Task: estimate the PBEsol result for Bi substituting for Pt in L12 PtNi3 (Pm-3m) (1 in 8).
Answer: near-Fermi-level density of states (DOS, window half-width ≈ 0.4 eV) 1.543 states/eV per atom, spin polarization near E<sub>F</sub> -44.85 % and largest local magnetic moment (spin contribution) 0.636 Bohr magnetons

Q: What does PBEsol give for a neutral Si vacancy (site 2 of 7) in Sn4GeSi7 (Cm) (36-atom cell) (remark: doubtful: it relaxed to a cell whose proportions differ from the given one's by over 8%)?
A: The near-Fermi-level density of states (DOS, window half-width ≈ 0.4 eV) is 0.189 states/eV per atom.

Task: estimate the r2SCAN result for orthorhombic Al1 Cu7 Ni6 (Amm2, #38).
Answer: near-Fermi-level density of states (DOS, window half-width ≈ 0.4 eV) 0.790 states/eV per atom, spin polarization near E<sub>F</sub> -39.68 % and largest local magnetic moment (spin contribution) 0.564 Bohr magnetons

Task: estimate the r2SCAN+SOC result for Zr replacing La (8-fold site) in tetragonal La5 Mg4 Sr1 (P4/mmm, #123) (substitution level 1/20).
Answer: near-Fermi-level density of states (DOS, window half-width ≈ 0.4 eV) 1.095 states/eV per atom

Q: What does optB88-vdW give for rhombohedral Bi1 P1 Sc2 (R-3m, #166)?
A: The near-Fermi-level density of states (DOS, window half-width ≈ 0.4 eV) is 0.382 states/eV per atom.

Task: estimate the optB86b-vdW result for FeN2 (Pnnm).
Answer: near-Fermi-level density of states (DOS, window half-width ≈ 0.4 eV) 0.897 states/eV per atom

Task: estimate the PBEsol result for orthorhombic Ca2 Cu1 O3 (Immm, #71).
Answer: near-Fermi-level density of states (DOS, window half-width ≈ 0.4 eV) 0.124 states/eV per atom

Q: What does PBEsol give for cubic Cu1 F6 Fr2 (Fm-3m, #225)?
A: The near-Fermi-level density of states (DOS, window half-width ≈ 0.4 eV) is 0.340 states/eV per atom, the spin polarization near E<sub>F</sub> is 83.02 % and the largest local magnetic moment (spin contribution) is 0.498 Bohr magnetons.

Task: estimate the r2SCAN result for tetragonal Pt3 Ti5 (P-4m2, #115).
Answer: near-Fermi-level density of states (DOS, window half-width ≈ 0.4 eV) 0.771 states/eV per atom

Task: estimate the HISS result for Se replacing C (next to 6 Cr) in trigonal C1 Cr1 Ga1 Ta1 (P-3m1, #164) (substitution level 1/8).
Answer: near-Fermi-level density of states (DOS, window half-width ≈ 0.4 eV) 0.346 states/eV per atom

Q: What does LDA give for an ultrathin sheet of Mo1 Se4 Ti1?
A: The near-Fermi-level density of states (DOS, window half-width ≈ 0.4 eV) is 0.649 states/eV per atom.

Task: estimate the r2SCAN result for Na replacing Hf in hexagonal ordered Hf<sub>0.5</sub>Zr<sub>0.5</sub>N (P-6m2, #187) (substitution level 1/9).
Answer: near-Fermi-level density of states (DOS, window half-width ≈ 0.4 eV) 0.243 states/eV per atom

Task: estimate the r2SCAN result for cubic Co1 Fe12 Ge3 (Pm-3m, #221).
Answer: near-Fermi-level density of states (DOS, window half-width ≈ 0.4 eV) 0.681 states/eV per atom, spin polarization near E<sub>F</sub> -49.18 % and largest local magnetic moment (spin contribution) 2.911 Bohr magnetons

Task: estimate the r2SCAN result for Pb replacing Al in tetragonal Al1 Ca1 Ge1 Pt2 (P4/nmm, #129) (doped with 25% lead).
Answer: near-Fermi-level density of states (DOS, window half-width ≈ 0.4 eV) 0.501 states/eV per atom

Q: What does r2SCAN+SOC give for MgAu6Ag (P-6m2)?
A: The near-Fermi-level density of states (DOS, window half-width ≈ 0.4 eV) is 0.302 states/eV per atom.

Task: estimate the optB88-vdW result for orthorhombic Al3 Ni1 (Pmmm, #47).
Answer: near-Fermi-level density of states (DOS, window half-width ≈ 0.4 eV) 0.379 states/eV per atom

Task: estimate the PBEsol result for neutral N in an interstitial position in tetragonal C4 Hf2 Nb1 Ta1 (I4/mmm, #139) (32-atom supercell).
Answer: near-Fermi-level density of states (DOS, window half-width ≈ 0.4 eV) 0.278 states/eV per atom

Q: What does GFN1-xTB (tight binding) give for a neutral S vacancy (site 3 of 7) in NbW3S7Se (P3m1) (36-atom cell)?
A: The near-Fermi-level density of states (DOS, window half-width ≈ 0.4 eV) is 0.316 states/eV per atom.

Q: What does WC give for rhombohedral B1 Ga1 V2 (R3m, #160)?
A: The near-Fermi-level density of states (DOS, window half-width ≈ 0.4 eV) is 0.498 states/eV per atom.

Task: estimate the PBEsol result for neutral Li in an interstitial position in triclinic F6 In1 Pt1 (P-1, #2) (32-atom supercell).
Answer: near-Fermi-level density of states (DOS, window half-width ≈ 0.4 eV) 0.332 states/eV per atom

Task: estimate the PBEsol result for Ta replacing W in C14 Be<sub>2</sub>W (substitution level 1/12).
Answer: near-Fermi-level density of states (DOS, window half-width ≈ 0.4 eV) 0.267 states/eV per atom

Q: What does PBEsol give for monoclinic Al1 Pd2 S3 (Cm, #8)?
A: The near-Fermi-level density of states (DOS, window half-width ≈ 0.4 eV) is 0.331 states/eV per atom.

Q: What does r2SCAN give for tetragonal Sb2 U1 (P4/nmm, #129)?
A: The near-Fermi-level density of states (DOS, window half-width ≈ 0.4 eV) is 0.900 states/eV per atom and the largest local magnetic moment (spin contribution) is 2.012 Bohr magnetons.
Experimentally, it has an ordered moment of 1.9 μB (single crystal, for U, elastic neutron scattering).

Task: estimate the r2SCAN result for Ga substituting for B in MnB2 (P6/mmm) (1 in 16).
Answer: near-Fermi-level density of states (DOS, window half-width ≈ 0.4 eV) 0.159 states/eV per atom, M<sub>tot</sub> per cell 0.000 Bohr magnetons and largest local magnetic moment (spin contribution) 3.056 Bohr magnetons